{"formula": "Na2CdGe2S6", "sg": "Cc", "case": "r2SCAN-optimized structure", "xc": "CAM-B3LYP", "computed E_g^dir [eV]": 6.14}
{"formula": "BSb", "sg": "F-43m", "case": "on the r2SCAN structure", "xc": "r2SCANh", "computed E_g^dir [eV]": 3.40}
{"formula": "rutile MnF2", "xc": "DFT-r2SCAN", "computed E_g^dir [eV]": 3.04, "observed": "band gap = 9.0 eV (rutile)"}
{"formula": "Cs2HgSe2", "sg": "Pbam", "xc": "B3LYP", "computed E_g^dir [eV]": 2.98, "observed": "optical gap = 2.9 eV (powder, diffuse reflectance onset)"}
{"formula": "Ba2ZnWO6", "sg": "Fm-3m", "case": "on the r2SCAN structure", "xc": "QSGW", "computed E_g^dir [eV]": 5.88}
{"formula": "cubic perovskite KMnF3", "sg": "Pm-3m", "xc": "r2SCAN+U", "computed E_g^dir [eV]": 4.16}
{"formula": "AlAs", "xc": "DFT-HSE06", "computed E_g^dir [eV]": 2.81, "observed": "smallest direct gap = 3.01 eV (300 K)"}
{"formula": "K3Cu3Th2S7", "sg": "Cmcm", "case": "r2SCAN-optimized structure", "xc": "PBE0", "computed E_g^dir [eV]": 3.04, "observed": "optical gap = 2.49 eV (at an unstated temperature, by optical spectroscopy)"}
{"formula": "Ba2YInTe5", "sg": "Cmc2_1", "case": "after r2SCAN+rVV10 structural relaxation", "xc": "DD-r2SCANH with spin-orbit coupling", "computed E_g^dir [eV]": 1.43, "observed": "band gap = 1.36 eV (powder, diffuse reflectance)"}
{"formula": "CsBi3Se5", "sg": "Pnma", "case": "after r2SCAN+rVV10 structural relaxation", "xc": "PBE0", "computed E_g^dir [eV]": 2.15}
{"formula": "Bi2WO6", "sg": "Pca21", "case": "on the r2SCAN structure", "xc": "LC-ωPBE", "computed E_g^dir [eV]": 8.47}
{"formula": "Zn2In2S5", "sg": "R3m", "xc": "B3LYP", "computed E_g^dir [eV]": 0.72, "observed": "band gap = 2.62 eV (IIIa, 300 K, direct, E perpendicular to c, reflection)"}
{"formula": "Cs3Sb2I9", "sg": "P-3m1", "case": "on the r2SCAN+rVV10 structure", "xc": "DD-r2SCANH with spin-orbit coupling", "computed E_g^dir [eV]": 2.15}
{"formula": "zircon-type LuPO4", "xc": "HSEsol", "computed E_g^dir [eV]": 8.07, "observed": "band gap = 8.27 eV (approximate value)"}
{"formula": "Sb2O5", "sg": "C2/c", "xc": "r2SCANh", "computed E_g^dir [eV]": 2.34}
{"formula": "K4Nb2S11", "sg": "Pca2_1", "case": "after r2SCAN+rVV10 structural relaxation", "xc": "G₀W₀@r2SCAN, plus r2SCAN's shift by spin-orbit coupling", "computed E_g^dir [eV]": 2.87}
{"formula": "Bi2CdS4", "sg": "C2/m", "xc": "DFT-HSE06", "computed E_g^dir [eV]": 2.34}
{"formula": "anti-ReO3 Cu3N", "case": "r2SCAN-optimized structure", "xc": "LC-ωPBE", "computed E_g^dir [eV]": 5.55, "observed": "Cu3N (Pm-3m): smallest direct gap = 1.77 eV (direct Tauc gap, N-rich film sputtered in N2+Ar at 3.5 Pa, surface oxidised, transmission)"}
{"formula": "olivine Tm2ZnS4", "xc": "vdW-DF-cx", "remark": "4f levels left out", "computed E_g^dir [eV]": 2.26, "observed": "band gap = 3.6 eV (olivine type)"}
{"formula": "Tl2S", "sg": "R3", "xc": "B3LYP", "computed E_g^dir [eV]": 1.72, "observed": "band gap = 1.12 eV (anti-CdI2-type superstructure, optical absorption)"}
{"formula": "RbBa2P5O15", "sg": "Pc", "case": "r2SCAN-optimized structure", "xc": "an optimally tuned hybrid with spin-orbit coupling", "computed E_g^dir [eV]": 9.35}
{"formula": "KGaSnSe4", "sg": "I222", "case": "after r2SCAN+rVV10 structural relaxation", "xc": "B3LYP", "computed E_g^dir [eV]": 2.92, "observed": "KGaSnSe4 (γ, cubic, Pa-3): band gap = 2.1 eV"}
{"formula": "Tl6SI4", "sg": "P4/mnc", "case": "after r2SCAN+rVV10 structural relaxation", "xc": "G₀W₀@r2SCAN, plus r2SCAN's shift by spin-orbit coupling", "computed E_g^dir [eV]": 2.36, "observed": "band gap = 2.04 eV"}
{"formula": "Na2SrGeS4", "sg": "R3c", "xc": "DFT-HSE06", "computed E_g^dir [eV]": 3.82, "observed": "band gap = 3.8 eV (powder, optical absorption edge)"}